Simulation summary

We ran r²SCAN+U+rVV10 on RbBa2Cr2F11 [I4/mmm, no. 139] and found that its ΔEf is -3.55 eV per atom.
We ran PBE on ZrCrP [Pnma, no. 62] and found that its bulk modulus of elasticity is 158 GPa, its modulus of rigidity is 104 GPa and its E is 256 GPa.
When gadolinium mononitride [P6_3/mmc, no. 194] is calculated with r2SCAN, the largest atomic magnetic moment is 6.92 μB, the μ0M is 2.63 T, the absolute DOS spin polarization at EF is 100 % and the energy change from FM to the most stable non-FM ordering is 5 meV per magnetic atom. In the lab, GdN (Fm-3m) shows an ordered moment of 7 μB (film, 79.4 nm, for Gd, SQUID saturation magnetisation). In the lab, GdN (phase not stated) shows a saturation magnetisation of 2.3 T (film, 4.2 K).
We ran r2SCAN on TlFeO2 [R-3m, no. 166] and found that its ΔEf is -1.15 eV per atom.